Co₂Mn₂O₇ (Fdd2, orthorhombic) was studied in PBE+U, where its lattice parameter along the a axis equals 8.659 Å, its b equals 19.49 Å and its cell parameter along the c axis equals 6.625 Å.

In₂N₈Si₃Zn₃ (Pm, monoclinic) (-1% [100] uniaxial strain) was studied in PET-OMAD-S (machine-learned potential), where its ΔE vs. the undeformed cell equals 0.770 meV per atom and its uniaxial stress (tension positive) equals -2.125 GPa.

Within PET-OMat-S (machine-learned potential), monoclinic F₆Na₃Sc (-1% (001) biaxial strain) is found to have a V/N of 13.5 Å³/atom. Measurements on unstrained F6Na3Sc (P21/c) find a volume of 13.20 Å³/atom (diffraction).

In2PAs (P-4m2) (-0.8% biaxial strain in the (110) plane) was studied in PBE0, where its computed band-gap energy equals 1.44 eV.

Within PET-MAD-S 1.6 (machine-learned potential), AlO₄Ta (Pbcn, orthorhombic) (-0.5% (001) biaxial strain) is found to have a ΔE vs. the undeformed cell of 0.694 meV per atom and an average in-plane stress (tensile positive) of -2.224 GPa.

infinite-layer CaCuO₂ was studied in PBE, where its lattice parameter along the a axis equals 3.877 Å, its cell parameter along the c axis equals 3.203 Å, its ρ_calc equals 4.677 g/cc and its mean nearest-neighbour (NN) spacing equals 2.083 Å. Experimentally, it has a = 3.85, c = 3.16 Å (tetragonal).

Within PW91, Al₃AsPSb (P3m1, trigonal) is found to have a computed direct gap Eg,dir of 0.690 eV.

Within PBEsol, FH₂In (P4/mmm, tetragonal) (-0.5% (001) biaxial strain) is found to have a V/N of 15.1 Å³/atom.

ordered Hf₀.₂₅Zr₀.₅Ti₀.₂₅O₂ (Pm, monoclinic) ([010]–[100] shear strain: +3.6%) was studied in PBE, where its mean nearest-neighbour (NN) spacing equals 2.051 Å, its shortest Ti–neighbor distance in the first coordination shell equals 1.925 Å and its longest Ti–neighbour distance in the first coordination sphere equals 2.570 Å.

Within LDA, Ge₆PbSn (P3m1, trigonal) is found to have a V/N of 26.0 Å³/atom.

NiTi₂ (Fm-3m, cubic) was studied in MACE-MPA-0 (machine-learned potential), where its V/N equals 16.2 Å³/atom. Measurements on NiTi2 (Fd-3m) find a volume of 15.11 Å³/atom (diffraction).

Within PBE, Al₂NP (R3m, rhombohedral) (-2.25% axial strain along [0001] at fixed cross-section) (remark: without LO-TO splitting) is found to have a highest optical phonon frequency at Γ of 660 1/cm.

HfOS (P2₁3, cubic) was studied in PET-OMat-S+D3(BJ) (machine-learned potential), where its isotropic shear modulus μ (Hill approximation) equals 58.06 GPa, its E_Hill equals 153.9 GPa, its second-order elastic constant C11 equals 220.6 GPa, its second-order elastic constant C12 equals 109.6 GPa, its second-order elastic constant C44 equals 59.83 GPa and its νH equals 0.325.

Within B3LYP+D3(BJ), Li₂O₂Pd (Immm, orthorhombic) (+2% (100) biaxial strain) is found to have a computed direct gap Eg,dir of 3.929 eV.

Within PBE, ThCr2Si2-type Pd₂Sb₂Sr (I4/mmm, tetragonal) is found to have a N(E) within ~0.2 eV of EF of 0.390 states/eV per atom.

Ba₃O₉Ti₂Zr (Cmmm, orthorhombic) was studied in r²SCAN, where its lattice parameter along the a axis equals 5.741 Å, its b equals 17.22 Å, its cell parameter along the c axis equals 4.089 Å, its ρ_calc equals 6.105 g/cc, its mean nearest-neighbour (NN) spacing equals 2.159 Å and its shortest Ti–neighbor distance in the first coordination shell equals 1.962 Å.